First-principles data

- molybdenum disulfide (MoS2), iron incorporated on the molybdenum sublattice (FeMo) in a sheet, 1-in-12 replacement: GGA-PBEsol work function φ 4.96 eV
- tetragonal Al2 Co1 Ni1 (110) (P4/mmm, tetragonal), 4.1 Å thick layer: GGA-PBEsol work function φ 4.67 eV
- Hf1 Se1 Te1, atomically thin sheet: r²SCAN+rVV10 work function φ 4.94 eV
- Ni2PAs (C2/m), (010) surface, 3.5 Å film: RPBE work function φ 4.62 eV
- VTiO4 (Cmmm), (010) surface, 13.0 Å film: GGA-PBEsol work function φ 5.31 eV
- cubic gold (Au) (Fm-3m, cubic), (111) surface plane, 7.2 Å thick layer: r²SCAN work function φ 5.23 eV; vs lab value: work function 5.31 eV ((111) face)
- 1T-tantalum disulfide, atomically thin sheet, 5L: GGA-PBE work function φ 5.14 eV; vs lab value: TaS2 (P-3m1): work function 5.2 eV
- orthorhombic Mo1 W1 (010) (Cmmm, orthorhombic), 9.0 Å thick layer: PBE+rVV10L work function φ 4.89 eV
- rhombohedral Cr1 Na1 Se2 (11-20) (R-3m, rhombohedral), 7.4 Å thick layer: GGA-PBEsol work function φ 4.07 eV
- CrMn2O6, sheet: WC work function φ 7.22 eV
- tetragonal Nb1 O4 V1 (100) (I-4m2, tetragonal), 3.9 Å thick layer: RPBE work function φ 4.39 eV
- monoclinic Mo1 Pd1 Se6 Ti1 (Cm, monoclinic), atomically thin sheet, 1-layer-thick film: PBE+D3(BJ) (remark: doubtful) work function φ 5.13 eV